Calculated properties

Within GGA-PBEsol, CaSrBa2S4 (space group Cmmm) is found to have a bulk modulus of 51 GPa. the (0001) Al3Ir surface (space group P63/mmc) (d_slab = 11.6 Å) was studied in r2SCAN+rVV10, where its calculated band gap equals 0.00 eV. Within optB88-vdW, Pb2Y12As7Sb7 (space group R-3) (distant dopant pair) (remark: doubtful: it includes the strain energy of another functional's geometry) is found to have an interaction energy of the pair (negative for attraction) of -0.014 eV. Within GGA-PBEsol, the (11-20) surface of Be2Hf (space group P6/mmm) (15.1 Å film) is found to have a density of states within about 0.2 eV of the Fermi level of 0.817 states/eV per atom. Within r²SCAN, Zr3In (space group P63/mmc) is found to have a lattice constant a of 6.316 Å, a lattice constant c of 5.200 Å, a density of 7.182 g/cm³, a mean distance to the nearest neighbour of 3.124 Å and a shortest distance between two atoms of 3.112 Å. Within vdW-DF2, a neutral Rb-site vacancy (V(Rb)) in Na3Rb2Br5 (space group C2/m) (30-atom simulation cell) is found to have a net spin moment of the cell of 0.977 μB and a largest spin moment on one atom of 0.089 μB. Within r²SCAN, a Ca atom occupying an Y lattice site (Ca(Y)) (next to 1 Sc, 8 Y and 4 Zn) in ZnScY2 (space group P4mm) (substituted fraction x = 1/16) is found to have a lattice constant a of 3.469 Å, a lattice constant c of 8.669 Å, a mean distance from the doped site to its 13 nearest neighbours of 3.452 Å and a change in volume per atom of 0.373 %. A neutral H interstitial in LuF3 (space group Pm-3m) (32-atom cell, Lu-rich) was studied in PET-OMat-S+D3(BJ) (machine-learned potential), where its formation energy equals 2.12 eV. Within GW (G0W0 from PBEsol), the (0 0 1) CrLa2O6 surface (space group C2/c) (d_slab = 4.0 Å) is found to have a calculated smallest direct gap of 6.083 eV. In the lab, bulk CrLa2O6 (C2/c) shows a band gap of 2.39 eV (powder, diffuse reflectance absorption edge). Neutral interstitial Li (Li(i)) in HgLiRbF6 (space group P312) (27-atom host supercell, chemical potentials taken from the elemental phases) was studied in r²SCAN, where its formation energy equals -6.52 eV. Within r2SCAN+rVV10, a Sn atom occupying an As lattice site (Sn(As)) in As2O3 (space group C2) (substituted fraction x = 1/12) is found to have a calculated widest gap near the Fermi level of 2.832 eV and a calculated gap between filled and empty levels of 0.603 eV. Experimentally, undoped As2O3 (phase not stated) has a band gap of 4.0 eV (approximate value). Within r²SCAN, the (11-20) Cu2YLaSi2 surface (space group P-3m1) (d_slab = 8.3 Å) (remark: doubtful: the cells may differ in a second way, such as a distortion that only some of them made, so their differences needn't come from the stated change) is found to have a work function of 3.49 eV. Within GGA-PBEsol, the (1 0 0) Ag3Co5 surface (space group Imm2) (d_slab = 5.3 Å) is found to have a work function of 4.44 eV. Within LDA, a Bi atom occupying a Se lattice site (Bi(Se)) in a sheet of Si2Se (substituted fraction x = 1/16) (remark: doubtful: it includes the strain energy of another functional's geometry) is found to have a substitution energy of 1.37 eV. A neutral W-on-Mo antisite (site 4 of 4) in W2Mo4C5Si (space group P3m1) (48-atom cell) was studied in r²SCAN, where its mean outward shift of the defect site's first shell of neighbours equals -0.005 Å and its largest shift of a host atom equals 0.006 Å. The (010) surface of CaAuZn2 (space group Cmcm) (9.9 Å film) was studied in r2SCAN+SOC, where its calculated band gap equals 0.00 eV. Within HISS, a neutral Mn interstitial in KMnCl3 (space group P21/m) (30-atom cell) (remark: not the ground state) is found to have a calculated widest gap near the Fermi level of 2.098 eV, a calculated gap between filled and empty levels of 1.461 eV, a net spin moment of the cell of 33 μB and a largest spin moment on one atom of 4.546 μB. Within GGA-PBEsol, Pb substituting for Ag in AgAlTe2 (space group I-42d) (1 in 8) is found to have a substitution energy of 1.65 eV. ZnAu4Ge (space group Fddd) was studied in PET-OMat-S (machine-learned potential) (remark: doubtful: it relaxed to a cell whose proportions differ from the given one's by over 8%), where its bulk modulus equals 79 GPa. Within HSE, Al2GaIn3As6 (space group Cm) is found to have a calculated widest gap near the Fermi level of 1.149 eV and a calculated gap between filled and empty levels of 1.149 eV. Ga2Co4Mn2C (space group I4/mmm) was studied in PBEsol+SOC, where its density of states within about 0.2 eV of the Fermi level equals 0.580 states/eV per atom, its largest spin moment on one atom equals 2.484 μB and its largest orbital moment on one atom, in size equals 0.023 μB. A Se atom occupying a S lattice site (Se(S)) in HgAg2GeSTe3 (space group Cm) (substituted fraction x = 1/4) was studied in GW (G0W0 from r2SCAN), where its calculated widest gap near the Fermi level equals 0.482 eV and its calculated gap between filled and empty levels equals 0.482 eV. Within r2SCAN-L, a neutral Si vacancy in LaIrCoSi2 (space group I-4m2) (25-atom cell) is found to have a density of states within about 0.4 eV of the Fermi level of 0.573 states/eV per atom. A thin (100)-oriented layer of Ga3MgBa (thickness ≈ 14 Å, Sn substituted for the outermost Ga) was studied in GGA-PBEsol, where its mean distance to the nearest neighbour equals 2.829 Å, its height between the outermost atoms equals 12.85 Å and its distance from a replaced site to the nearest atom of the rest of the film equals 2.705 Å.